Crystal  Space group  Case  lab value  Method  Result
Ca₃GaAs₃  Pnma, #62  -  -  r2SCAN  shear modulus 32 GPa; Young's modulus 80 GPa
Ca10(O2)(PO4)6  P-3  -  -  r2SCAN  theoretical density 3.22 g/cm³; decomposition energy ΔEd (compound minus competing phases) -17 meV atom⁻¹; cohesive energy of the solid 5.83 eV atom⁻¹
BaHfV₂O₈  C2/m, #12  -  -  r2SCAN  magnetic moment per atom 0.0 Bohr magnetons per atom
Ba₃PO₂N₂H  P2₁/c, #14  -  -  r2SCAN  bulk modulus 69 GPa
Zr₃Si₂S  Pmmn, #59  -  -  r2SCAN  magnetic moment per atom 0.0 Bohr magnetons per atom
RbIr4GaAl2Ge  P4/nmm  -  -  r²SCAN+rVV10  heat of formation -0.6 eV atom⁻¹
Sn₇GeO₁₆(211)  Immm, #71  -  -  r2SCAN  E_surf 1.6 J m-2
Hf₂VCrSi₂  P4̄m2, #115  -  -  r2SCAN  shear modulus 81 GPa; Young's modulus 204 GPa
Rb₄Sc₁₄Se₁₄S₇(0001)  R3, #146  -  -  r2SCAN  E_surf 0.3 J m-2
CsBa4Hf2Ta3O16  P4/mmm  -  -  r2SCAN  shear modulus 56 GPa; Young's modulus 143 GPa
Ca4Ti3O10  P21/c  -  Ca4Ti3O10 (orthorhombic, Pbca): formation enthalpy = -5671.8 kJ/mol (298 K)  HSE06  heat of formation -3.2 eV atom⁻¹
Rb₈WMo₈Sb₆TeO₄₈  C2, #5  -  -  HSEsol  atomic volume 15 A^3/atom
MgCdZnAs₂  P4₂/nmc, #137  -  -  r2SCAN  theoretical direct band gap 0.50 eV
RuPt(0001)  R3̄m, #166  -  -  learned potential, on a structure that it relaxed and DFT didn't  MLIP adsorption energy of H (MLIP-relaxed structure, no DFT relaxation) -0.19 eV; CO adsorption energy E_ads by machine-learned force field (MLFF-optimised geometry, not re-optimised with DFT) -1.03 eV; MLIP adsorption energy of H relative to that of CO (MLIP-relaxed structure, no DFT relaxation) 0.84 eV
Li₄Mn₉O₂₀  P1̄, #2  -  -  r²SCAN+U  heat of formation -2.0 eV atom⁻¹
ScNiAl  Imma  (100) surface, no spin  -  r2SCAN  E_surf 1.8 J m-2
Hf₂TaO₅N  P2₁/c, #14  -  -  HSE06  theoretical direct band gap 3.67 eV; theoretical density 10.40 g/cm³; decomposition energy ΔEd (compound minus competing phases) 4 meV atom⁻¹
PON  I212121  (101) surface  -  r2SCAN  E_surf 1.3 J m-2
Sc₅Hf₂Ta₃Os₁₀  Immm, #71  -  -  r2SCAN  atomic volume 16 A^3/atom
chalcopyrite AgAlS2  I-42d  -  -  r²SCAN+rVV10  bulk modulus 73 GPa
CsHgBr2Cl  P4/mmm  -  -  r²SCAN+rVV10  theoretical density 5.39 g/cm³; decomposition energy ΔEd (compound minus competing phases) 18 meV atom⁻¹; cohesive energy of the solid 2.43 eV atom⁻¹; total density of states (TDOS) at EF 0.09 per eV per atom
Cd3(BO3)2  R-3c  -  -  r2SCAN  theoretical density 6.06 g/cm³; decomposition energy ΔEd (compound minus competing phases) 55 meV atom⁻¹; cohesive energy of the solid 4.83 eV atom⁻¹
FeAu  P4/nmm, #129  -  FeAu (P4/mmm): ordered moment = 2.5 μB (film, for Fe)  r2SCAN  largest local moment 3.04 μ_B; magnetisation μ0M 1.17 T; modulus of the electron spin polarization P(EF) 60 %; energy by which FM order is favored over the best competing order 14 meV per magnetic atom
Be₃Si₃B₂N₈  Pc, #7  -  -  HSE06  magnetic moment per atom 0.0 Bohr magnetons per atom
Zr₁₆Au₁₇In₁₅  Fmm2, #42  -  -  r2SCAN  theoretical density 9.96 g/cm³; decomposition energy ΔEd (compound minus competing phases) 98 meV atom⁻¹; cohesive energy of the solid 4.38 eV atom⁻¹; total density of states (TDOS) at EF 0.27 per eV per atom
Zr4SnC3  P63/mmc  -  -  PBEsol  heat of formation -0.9 eV atom⁻¹
LuZrCo₂Si₂(201̄)  P2₁/m, #11  -  -  r2SCAN  E_surf 2.0 J m-2
Cu₂AlBS₄  I4̄, #82  -  -  HSE06  theoretical direct band gap 3.02 eV; theoretical density 3.72 g/cm³; decomposition energy ΔEd (compound minus competing phases) 12 meV atom⁻¹
La₃GeTe₂(010)  Fddd, #70  -  -  r2SCAN  ΔE_ads of undissociated H₂ at the r²SCAN level -0.15 eV
K₂B₃C₃  P321, #150  -  -  r²SCAN+rVV10  atomic volume 23 A^3/atom
TiO₂  C2/m, #12  -  TiO2 (phase not stated): shear modulus = 110 GPa (typical, dense ceramic), Young's modulus = 280 GPa (typical, dense ceramic)  r2SCAN  shear modulus 64 GPa; Young's modulus 173 GPa
MgCdGe2N4  Pc  -  -  HSE06+D3  atomic volume 12 A^3/atom